How well do first-principles methods describe tetragonal InTe?

### Density
| source | value | notes |
|---|---|---|
| r²SCAN | 6.04 g/cm³ | calculated |
| r2SCAN+rVV10 | 6.28 g/cm³ | calculated |
| HSE06 | 6.08 g/cm³ | calculated |
| PBE | 5.981 g/cm³ | calculated |
| lab | 6.29 g/cm³ | tetragonal |

### Bulk modulus
| source | value | notes |
|---|---|---|
| PBE | 19.6 GPa | calculated |
| r2SCAN+rVV10 | 25 GPa | calculated |
| PBEsol | 26.08 GPa | calculated |
| r²SCAN | 23 GPa | calculated |
| lab | 28.7 GPa | high-pressure diffraction |

### Debye temperature
| source | value | notes |
|---|---|---|
| r2SCAN+rVV10 | 164 K | calculated |
| PBEsol | 168.8 K | calculated |
| lab | 169 K | single crystal, calorimetric, T^3 term of the specific heat |

### Lattice constant a
| source | value | notes |
|---|---|---|
| r²SCAN | 8.601 Å | calculated |
| HSE06 | 8.575 Å | calculated |
| PBE | 8.629 Å | calculated |
| lab | 8.444 Å | B37 |
| lab | 8.437 Å | TlSe type, tetragonal |
| lab | 8.44 Å | tetragonal |

### Lattice constant c
| source | value | notes |
|---|---|---|
| PBE | 7.229 Å | calculated |
| r²SCAN | 7.208 Å | calculated |
| HSE06 | 7.19 Å | calculated |
| lab | 7.136 Å | B37 |

### Electron mass
| source | value | notes |
|---|---|---|
| HSE06 + SOC | 0.22 m_e | calculated |
| lab | 0.09 m_e | tetragonal |